When CdSb₂O₄ in P4₂/mbc is calculated with r²SCAN, the enthalpy of formation is -1.4 eV per atom. We ran GGA-PBEsol on CuAu₈As in P3̄1m and found that its enthalpy of formation is 0.1 eV per atom. When Cs₂Cu₂MgI₃Br₃ in P2₁/m is calculated with r2SCAN+rVV10, the enthalpy of formation is -1.3 eV per atom. When Co3Ni2CuTe2 in P3m1 is calculated with r²SCAN, the enthalpy of formation is 0.0 eV per atom. We ran r²SCAN on Hf₅Ni₁₅C in P6₃mc (spin polarisation off) and found that its enthalpy of formation is -0.4 eV per atom. We ran HSE on SrCeGd₁₁Cu₃O₂₄ in P1 and found that its enthalpy of formation is -2.9 eV per atom. We ran r²SCAN on Sc₂HfSiO₄(AsO₄)₂ in Imma and found that its enthalpy of formation is -2.8 eV per atom. When Ca₄Ni₄CrO₃(PO₄)(P₂O₇)₃ in P1 is calculated with r2SCAN+U, the enthalpy of formation is -2.5 eV per atom. When ZrS₂ in C2/m is calculated with r2SCAN+rVV10, the enthalpy of formation is -1.8 eV per atom. When ZrS2 (P-3m1) is measured, the formation enthalpy is -576.9 kJ/mol (at 298 K). We ran HSE on ZnInGaO₄ in P2/m and found that its enthalpy of formation is -1.7 eV per atom. When Ni3Te in I4/mmm is calculated with r²SCAN, the enthalpy of formation is 0.0 eV per atom. We ran r²SCAN on LiZnGeO₂(BO₃) in Pbam and found that its enthalpy of formation is -2.1 eV per atom. When Cs₂LiPO₄ in Pnma is calculated with r²SCAN, the enthalpy of formation is -2.4 eV per atom. We ran r²SCAN on MgAl2O4 in R3m and found that its enthalpy of formation is -3.2 eV per atom. In experiments on MgAl2O4 (cubic, Fd-3m), the formation enthalpy is -2312.9 kJ/mol (298 K). When LiRuAl2 in P4/mmm is calculated with r²SCAN, the enthalpy of formation is -0.5 eV per atom. When Ba₂Cu₃Ag₁₄ in R3̄m is calculated with r²SCAN, the enthalpy of formation is -0.1 eV per atom. We ran r²SCAN on IrBe in P6̄m2 and found that its enthalpy of formation is -0.5 eV per atom. We ran r²SCAN on ScPt₂ in I4₁/amd and found that its enthalpy of formation is -1.2 eV per atom. We ran r2SCAN+rVV10 on Ba₄Bi₂Se in I4̄2d and found that its enthalpy of formation is -1.5 eV per atom. We ran r²SCAN on LuCu₃O₆ in C2/m and found that its enthalpy of formation is -1.4 eV per atom. We ran rev-vdW-DF2 on BiIn2AsS2 in P3m1 and found that its enthalpy of formation is -0.3 eV per atom. When double perovskite Sr₂MgTeO₆ in I4/m is calculated with r²SCAN, the enthalpy of formation is -2.6 eV per atom. We ran r²SCAN on Hf₅TaN₆ in C2/m and found that its enthalpy of formation is -1.7 eV per atom. We ran r²SCAN on Ca5Ga6O14 in Cmc21 and found that its enthalpy of formation is -2.6 eV per atom.